LiAuCl2 [R-3m]; HSE06+D3; calculated electronic band gap: 4.0 eV
RhPtBi3Sb [Cm, no. 8]; DFT (r2SCAN); calculated electronic band gap: 0.0 eV
PbMnF6 [R-3, no. 148]; hybrid DFT (HSE06); calculated electronic band gap: 4.3 eV
Cs2PbCrCl6 [I4/mmm, no. 139]; r2SCAN+U+rVV10; calculated electronic band gap: 0.5 eV
Li2HfN2 [P-3m1]; hybrid DFT (HSE06); calculated electronic band gap: 2.9 eV
Sc2BrCl2 [C2/m, no. 12]; hybrid DFT (HSE06); calculated electronic band gap: 1.1 eV
Cu2SnS4 [R-3m]; hybrid DFT (HSE06); calculated electronic band gap: 0.0 eV
magnesium tin nitride [I41/amd, no. 141]; hybrid DFT (HSE06); calculated electronic band gap: 2.8 eV [measured: MgSnN2 (alloy, Fm-3m): band gap = 2.3 eV]